Simulation summary

C₇H₄Br₂O (P2₁/m, no. 11); LDA; theoretical minimum direct band gap: 2.188 eV
Ni₃GeSi₂ (Pmm2, no. 25); PBEsol; DOS within ~0.4 eV of EF: 0.299 states/eV per atom
YC2 (C2/m); r²SCAN; average volume per atom: 13.2 Å³/atom; vs lab value: YC2 (I4/mmm): volume 13.95 Å³/atom (diffraction)
Mn₂Fe₅Pd (P4mm, no. 99); HSE06; theoretical energy band gap: 0.00 eV
Hf₂Ti₂NbN₅ (R3̄m, no. 166); LDA; DOS within ~0.2 eV of EF: 0.347 states/eV per atom
C₄H₅N₃O₂ (P1, no. 1), external pressure of 2 GPa; HSE06+D3; theoretical minimum direct band gap: 3.072 eV; directional harmonic mean hole mass ⟨1/mh*⟩⁻¹: 1.266 m0
SnPtS4 (Pma2); HSE06; theoretical energy band gap: 2.41 eV
rhombohedral InSe, -1% strain applied along the [11̄00] axis; HSE06+D3; theoretical minimum direct band gap: 1.284 eV; ΔE vs. the undeformed cell: 0.586 meV per atom; uniaxial normal stress (compression negative): -0.608 GPa; vs lab value: unstrained InSe (rhombohedral, R3m): smallest direct gap 1.35 eV
InS (Pnnm, no. 58); PBEsol (remark: doubtful: it relaxed to a cell whose proportions differ from the given one's by over 8%); theoretical minimum direct band gap: 1.476 eV; vs lab value: smallest direct gap 2.58 eV (orthorhombic, single crystal, 10 K, optical absorption)
NaAgMnTe₂ (Cm, no. 8), external pressure of 1.5 GPa; PBEsol+DMFT; highest long-lived on-site d-electron moment in the paramagnetic (PM) phase: 4.799 μ_B; max. instantaneous d moment: 4.820 μ_B
YAg₂Ga₂ (I4/mmm, no. 139), external pressure of 7.5 GPa; r²SCAN; average volume per atom: 18.2 Å³/atom
Ni₂Se₃S (C2/m, no. 12), 29% unlike-species pairs, C2/m ordering; r²SCAN+D3(BJ); average volume per atom: 17.2 Å³/atom
ZrPoTe (P63mc); r²SCAN+D3(BJ); reflectance at 589 nm: 26.37 %; 589 nm refractive index: 2.277; Im(ñ) at 589 nm: 1.277; 193 nm refractive index: 1.447; Im(ñ) at 193 nm: 1.591
HfZrMo₄O₁₆ (C2, no. 5), external pressure of 20 GPa; PBEsol; directional harmonic mean hole mass ⟨1/mh*⟩⁻¹: 2.640 m0
La2Rh4FeSb3 (P-4m2); revTPSS; DOS within ~0.2 eV of EF: 0.698 states/eV per atom; spin polarization ratio near the Fermi energy: -20.46 %; maximum spin magnetic moment on a single atom: 2.930 μ_B
tetragonal MoB, external pressure of 2 GPa; r²SCAN+SOC; theoretical energy band gap: 0.00 eV; vs lab value: MoB (α, I41/amd) at ambient pressure: band gap 0 eV (metallic, no gap)